First-principles data

Within r2SCAN, Cu2ZnGeTe4 (I-42m) is found to have a V/N of 27 Å^3/atom.
In experiments on SSeW (P3m1), the optical gap is 1.89 eV (film, 1 layer, 4 K, reflectance contrast and photoluminescence). Within MS2, SSeW (P-3m1) (-1% uniaxial strain along [11-20]) is found to have a theoretical VBM–CBM gap of 0.8 eV.
MoReS4 (P-6m2) was studied in rev-vdW-DF2, where its E_form equals -0.7 eV atom⁻¹.
Within PET-MAD-S 1.6+D3(BJ) (machine-learned potential), Al4S2SeTe (P3m1) is found to have a V/N of 25 Å^3/atom.
Within PBEsol, CrB-type SiYb (remark: doubtful: the average over energy may be far from the value at the Fermi level itself, and can even change the other way) is found to have a DOS within ~0.2 eV of EF of 3.416 states/eV per atom.
Within MACE-MPA-0 (machine-learned potential), In4Ga3P2As5 (R3m) (-2.4% biaxial strain in the (0001) plane) is found to have a V/N of 26 Å^3/atom.
CoCrO4Pt2 (C2/m) was studied in SevenNet-0 (machine-learned potential) (remark: doubtful: it relaxed to a cell whose proportions differ from the given one's by over 8%), where its bulk modulus B equals 160 GPa.
An atomically thin sheet of Cl4CuFe (+1% biaxial strain in its plane) was studied in PBEsol, where its theoretical VBM–CBM gap equals 0.0 eV.
In experiments on CsCuCl3 (hexagonal, P6122) at ambient pressure, the ordered moment is 0.58 μB (for Cu, 4.2 K). Within PBE, high-temperature hexagonal CsCuCl3 (P63/mmc) (at 1 GPa) is found to have a DOS within ~0.2 eV of EF of 0.765 states/eV per atom, a spin polarization P close to the Fermi level of -96.98 % and a largest local magnetic moment (spin contribution) of 0.529 μB.
tantalum dioxide (TaO2) (I41/amd) was studied in PBEsol, where its DOS within ~0.2 eV of EF equals 0.224 states/eV per atom.
CGe2Si (P3m1) (at 4 GPa) was studied in PBE, where its V/N equals 17 Å^3/atom.
Within PBEsol, HfNbO8Ti2 (Cmm2) is found to have an E_form of -3.1 eV atom⁻¹.
Nb2O8TiV (Cm) (+0.75% uniaxial strain along [001]) was studied in CHGNet 0.3.0 (machine-learned potential), where its strain energy Es equals 0.202 meV per atom and its uniaxial stress (+ tensile, − compressive) equals 0.673 GPa.
Within PET-OMat-S (machine-learned potential), NbSi2Zr (Pmc21) (remark: without LO-TO splitting) is found to have a top zone-centre optical mode of 417 cm^-1.
Within PBEsol, Mn2STe (R-3m) (+2.4% uniaxial strain along [0001], other dimensions held) is found to have a magnetic moment of 0.0 Bohr magnetons per atom.
Within r2SCAN, Li8Te3O (Pm-3m) is found to have a hole conductivity effective mass (directional harmonic mean) of 0.648 m0.